Simulation summary

Compound & Symmetry & System & Theory & Result & experiment \\
\hline
Ti2S3Se & C2/m & on the lattice of Zr2S3Se & rVV10 & lowest optical phonon at the zone centre (negative if imaginary) -82.79 cm⁻¹ & - \\
LiTlC & F$\bar{4}$3m & - & DFT-PBEsol & lowest optical phonon at the zone centre (negative if imaginary) 319.3 cm⁻¹ & - \\
YAgAs & P63/mmc & - & PET-OMAD-S (machine-learned potential) & lowest optical phonon at the zone centre (negative if imaginary) 64.73 cm⁻¹ & - \\
Sr$_2$Ag$_3$In & Cm & at 1 GPa & DFT (r2SCAN) & lowest optical phonon at the zone centre (negative if imaginary) 62.73 cm⁻¹ & - \\
SnCdTe2 & P3m1 & on the lattice of SnZnTe2 & r²SCAN+rVV10 & lowest optical phonon at the zone centre (negative if imaginary) 13.53 cm⁻¹ & - \\
ordered In$_{0.5}$Al$_{0.5}$Sb & P$\bar{4}$m2 & +0.8% (001) biaxial strain & hybrid DFT (HSE06) & lowest optical phonon at the zone centre (negative if imaginary) 41.92 cm⁻¹ & - \\
FrCsAg$_2$Te$_2$ & P$\bar{3}$m1 & - & DFT-PBEsol & lowest optical phonon at the zone centre (negative if imaginary) 34.21 cm⁻¹ & - \\
Ba$_2$Au & R$\bar{3}$m & - & PET-OMAD-S (machine-learned potential) & lowest optical phonon at the zone centre (negative if imaginary) 54.96 cm⁻¹ & - \\
LaCo2B2 & I4/mmm & -3% biaxial strain in the (001) plane & DFT-PBEsol & lowest optical phonon at the zone centre (negative if imaginary) 129.9 cm⁻¹; resistivity from phonons at 300 K (in the basal plane) 21.59 μΩ cm; resistivity from phonons at 300 K (along c) 15.56 μΩ cm; electron-phonon coupling constant λ 0.318; electrons' mean free path at 300 K 7.433 nm & unstrained LaCo2B2 (I4/mmm): resistivity = 70 μΩ cm (polycrystal, 300 K, DC four-probe) \\
gamma-MoC & P$\bar{6}$m2 & +2% (0001) biaxial strain & DFT-PBEsol & lowest optical phonon at the zone centre (negative if imaginary) 529.5 cm⁻¹ & - \\
Sn$_3$Se$_4$ & Pbam & lattice parameters set to Pb$_3$Se$_4$ values & DFT-PBEsol & lowest optical phonon at the zone centre (negative if imaginary) 22.93 cm⁻¹ & - \\
Ag$_2$BiAsO$_6$ & C2 & uniaxially strained by +1.2% along [100] & DFT (r2SCAN) & lowest optical phonon at the zone centre (negative if imaginary) 63.88 cm⁻¹ & - \\